BaO3 [Aea2], at p = 2.5 GPa by r²SCAN+D3(BJ) -> calculated VBM–CBM gap 3.21 eV
SrMn2As2 [P-3m1], using the SrMn2P2 cell parameters by HISS (remark: doubtful: it relaxed to a cell whose proportions differ from the given one's by over 8%) -> maximum site-projected spin moment 4.596 μ_B; vs measured: unstrained SrMn2As2 (trigonal CaAl2Si2-type, P-3m1): ordered moment 3.6 μB (for Mn, neutron diffraction)
Ba2LaBiO6 [R-3] by DFT-PBEsol -> CBM effective mass 0.53 mₑ
Hg2SSe [I-42d] by DFT-r2SCAN -> enthalpy of formation -0.24 eV/atom
Ga2Se3 [Pnma] by r²SCAN+rVV10 -> mean atomic volume 25.9 Å3/atom; vs measured: Ga2Se3 (Cc): volume 24.56 Å³/atom (diffraction)
FeNiSi2 [P4/mmm] by DFT-r2SCAN -> lowest q = 0 optical phonon frequency ν_opt (minus sign if imaginary) 167.8 cm⁻¹
Ba2Cu [C2/m] by PET-MAD-S 1.6 (machine-learned potential) -> mean atomic volume 40.1 Å3/atom
CsRbH4P2 [Pm] by DFT-PBEsol -> shear modulus (VRH average) 5.14 GPa, E_Hill 13.27 GPa, Hill-averaged Poisson ratio 0.292, longitudinal wave speed c_L in a polycrystal 2.641 km s⁻¹, speed of sound (shear waves, polycrystal) 1.431 km s⁻¹
ScY2P [R-3m] by DFT-PBEsol -> mean atomic volume 26.5 Å3/atom
HfZr2GeO8 [I-42m] by vdW-DF3-opt2 -> calculated VBM–CBM gap 4.08 eV
gamma-InSe by r²SCAN+D3(BJ) -> mean atomic volume 29.6 Å3/atom
Ca2AuO2Br [R-3m], -4.5% biaxial strain parallel to (0001) by DFT-PBEsol -> energy difference ΔE with respect to the unstrained lattice 32.71 meV atom⁻¹, average of the two in-plane principal stresses (tension taken as positive) -6.275 GPa